Simulation summary

## LiAsSe<sub>2</sub> [C2/m, no. 12], started as P-1
DFT-PBEsol results
cell volume per atom: 20.5 Å3/atom
measured: LiAsSe2 (Cc): volume = 21.74 Å³/atom (100 K, diffraction)

## Pd [Fm-3m]
DFT-r2SCAN results
cell volume per atom: 14.9 Å3/atom
measured: volume = 14.75 Å³/atom (diffraction)

## Sn4ZnS5 [I4/mmm]
rev-vdW-DF2 results
cell volume per atom: 23.9 Å3/atom

## InGa5P3As3 [P3m1]
DFT-PBE results
cell volume per atom: 23.2 Å3/atom

## ordered CdS<sub>0.5</sub>Se<sub>0.5</sub> [R3m, no. 160]
DFT-PBEsol results
cell volume per atom: 26.5 Å3/atom

## TaWC [P3m1, no. 156]
PET-OMat-S (machine-learned potential) results
cell volume per atom: 13.3 Å3/atom

## Ru2NiGe2Si [P3m1]
PET-OMAD-S (machine-learned potential) results
cell volume per atom: 12.8 Å3/atom

## ZrN [P63/mmc], -0.5% uniaxial strain along [0001]
DFT-PBEsol results
cell volume per atom: 11.7 Å3/atom
measured: unstrained ZrN (Fm-3m): volume = 11.99 Å³/atom (diffraction)

## ReMn5Pt2 [P4/mmm]
DFT-PBE results
cell volume per atom: 13.1 Å3/atom

## trirutile-type nickel tantalate
DFT-PBEsol results
cell volume per atom: 11.1 Å3/atom
measured: volume = 11.33 Å³/atom (diffraction)

## AgInGa<sub>2</sub>C<sub>2</sub> [P-3m1, no. 164], at 3 GPa
DFT-PBE results
cell volume per atom: 16.2 Å3/atom

## GaB<sub>3</sub>N<sub>2</sub>As<sub>2</sub> [Imm2, no. 44]
DFT (LDA) results
cell volume per atom: 15.0 Å3/atom

## alpha-silicon nitride [P31c, no. 159], +1.2% uniaxial strain along [0001]
GFN1-xTB (tight binding) results
cell volume per atom: 11.5 Å3/atom
measured: unstrained Si3N4 (P31c): volume = 10.49 Å³/atom (diffraction)

## GaAl<sub>2</sub> [P-3m1, no. 164], +1.2% biaxial strain in the (0001) plane
BLYP results
cell volume per atom: 18.8 Å3/atom

## Ti2NF2Cl [Pmmm], -1% uniaxial strain along [010]
DFT-PBEsol results
cell volume per atom: 13.1 Å3/atom

## TaCuAl<sub>2</sub> [I4/mmm, no. 139]
PET-OMat-S (machine-learned potential) results
cell volume per atom: 15.5 Å3/atom

## silicon diselenide (SiSe<sub>2</sub>) [C2, no. 5]
PET-OMAD-S (machine-learned potential) results
cell volume per atom: 30.5 Å3/atom
measured: SiSe2 (Ibam): volume = 28.28 Å³/atom (diffraction)

## Li<sub>2</sub>NbBiO<sub>6</sub> [R3, no. 146], R3 order with 54% unlike pairs
DFT-PBE results
cell volume per atom: 12.4 Å3/atom

## PbZrBr<sub>6</sub> [P312, no. 149]
DFT (LDA) results
cell volume per atom: 31.9 Å3/atom

## ordered Si<sub>0.5</sub>Ge<sub>0.5</sub> [Pmma, no. 51], -1.6% uniaxial strain along [001]
DFT-PBE results
cell volume per atom: 22.0 Å3/atom

## ZrWO<sub>5</sub> [Pm, no. 6], -1% biaxial strain in the (001) plane
rev-vdW-DF2 results
cell volume per atom: 13.4 Å3/atom

## FeZrO<sub>3</sub> [R-3, no. 148]
DFT-PBEsol results
remark: not the ground state
cell volume per atom: 11.5 Å3/atom

## BiNbO4 [Pnna]
DFT-PBE results
cell volume per atom: 14.5 Å3/atom
measured: volume = 13.83 Å³/atom (diffraction)

## Fe<sub>4</sub>Co<sub>3</sub> [R-3m, no. 166], at 2.5 GPa
MACE-MPA-0 (machine-learned potential) results
cell volume per atom: 11.5 Å3/atom

## ordered Zn<sub>0.25</sub>Cd<sub>0.75</sub>Te [P-43m, no. 215]
r2SCAN+rVV10 results
cell volume per atom: 33.0 Å3/atom

## Cu4InGa3O8 [P-3m1]
DFT-PBE results
cell volume per atom: 12.0 Å3/atom

## ordered Ge<sub>0.4</sub>Si<sub>0.6</sub> [R3m, no. 160], +2% biaxial strain in the (0001) plane
PET-OMat-S (machine-learned potential) results
cell volume per atom: 22.4 Å3/atom

## Cs<sub>2</sub>Al<sub>2</sub>SO<sub>3</sub> [R-3m, no. 166]
PW91 results
cell volume per atom: 20.9 Å3/atom

## TaNiAl<sub>2</sub> [I-4m2, no. 119], -1.5% uniaxial strain along [001]
EAM (force field) results
remark: doubtful: it relaxed to a cell whose proportions differ from the given one's by over 8%
cell volume per atom: 15.2 Å3/atom

## ScPb<sub>2</sub>TaO<sub>6</sub> [P4/mmm, no. 123]
DFT-PBE results
cell volume per atom: 13.8 Å3/atom

## CrFeCoSi [F-43m, no. 216], at 10 GPa
DFT-PBE results
cell volume per atom: 10.8 Å3/atom

## ordered Mg<sub>0.5</sub>Zn<sub>0.5</sub>O [P3m1, no. 156]
DFT-r2SCAN results
cell volume per atom: 11.8 Å3/atom